First-principles data

Calculations on a neutral vacancy on the boron sublattice (V_B) (site 1 of 3) in BaYB₁₂ (No. 123) (28-atom cell, chemical potentials of the pure elements) with LDA (remark: doubtful: it includes the strain energy of another functional's geometry) yield a formation enthalpy of 4.2 eV.
Calculations on a neutral Zn vacancy (14-fold site) in YCo2Zn10 (C2/m) (26-atom cell, from the pure elements) with HSE06 (remark: doubtful: it includes the strain energy of another functional's geometry) yield a formation enthalpy of 1.1 eV.
Calculations on Tl2SnF2Br2Cl2 (C2/m) with r2SCANh yield a calculated band gap of 3.5 eV.
With PBEsol, we obtain for Rb2Na4AsP (Pmm2) a ΔEf of -0.3 eV/atom.
With r2SCAN, we obtain for antimony replacing sulfur (Sb_S) in ordered PbS₀.₂₅Se₀.₇₅ (No. 2) (1 out of 4) (remark: doubtful) a substitutional energy of 2.1 eV.
Calculations on La₂GaN₃ (No. 15) with r2SCAN+D3(BJ)-ATM+SOC yield a ΔEf of -1.3 eV/atom.
With PET-OMat-S (machine-learned potential), we obtain for K₂Mg₂AsBi (No. 99) a G_VRH of 14.44 GPa, a Young's modulus E in the Hill approximation of 35.51 GPa, an elastic tensor component C11 of 51.01 GPa, an elastic tensor component C12 of 7.21 GPa, an elastic tensor component C13 of 12.42 GPa and an elastic tensor component C33 of 32.78 GPa.
With HSE06, we obtain for Ra₂Na₃AgSi₂S₈ (No. 3) a calculated band gap of 3.4 eV.
Calculations on Rh₃Pd (No. 123) with GAM (remark: doubtful: it includes the strain energy of another functional's geometry) yield a ΔEf of 0.1 eV/atom.
Calculations on a (10-10)-oriented ordered Cd₀.₅Hg₀.₅S surface (No. 166) (t_film = 5.9 Å) with r2SCAN+D3(BJ) yield an E_vac − E_VBM of 4.5 eV.
With r2SCAN, we obtain for Mg₂AgGaTe₄ (No. 121) an a-axis lattice constant of 6.432 Å and a c lattice constant of 12.46 Å.
Calculations on Ba₂Cu₂Cd₂S₅ (No. 12) with r2SCAN+SOC yield a calculated minimum direct band gap of 1.440 eV. When it is measured, the band gap is 2.21 eV (UV-vis diffuse reflectance).